When TlRbI2 in R3m is calculated with PET-MAD-S 1.6 (machine-learned potential), the average volume per atom is 47.1 Å³/atom.
When β-ZrBaF6 is calculated with PET-OMat-S (machine-learned potential), the average volume per atom is 15.6 Å³/atom. Experimentally, it has a volume of 15.02 Å³/atom (293 K, diffraction).
When ordered GaP0.25As0.25Sb0.5 in R3m is calculated with HISS, the average volume per atom is 24.7 Å³/atom.
When V2ZrS3Se3 in P3m1 is calculated with r2SCAN+D3(BJ), the average volume per atom is 20.3 Å³/atom.
We ran r2SCAN on MoAs2 in C2/m (+3% uniaxial strain along [001]) and found that its average volume per atom is 17.2 Å³/atom. In the lab, unstrained MoAs2 (C2) shows a volume of 16.77 Å³/atom (diffraction).
We ran WC on cubic perovskite BaNbO3 in Pm-3m (at 10 GPa) and found that its average volume per atom is 13.0 Å³/atom. Experiment gives BaNbO3 (Pm-3m) at ambient pressure a volume of 13.18 Å³/atom (diffraction).
When Ni2PtMo in I-4m2 is calculated with HSE06, the average volume per atom is 12.7 Å³/atom.
When RbCsTeF6 in P3 is calculated with r2SCAN, the average volume per atom is 18.8 Å³/atom.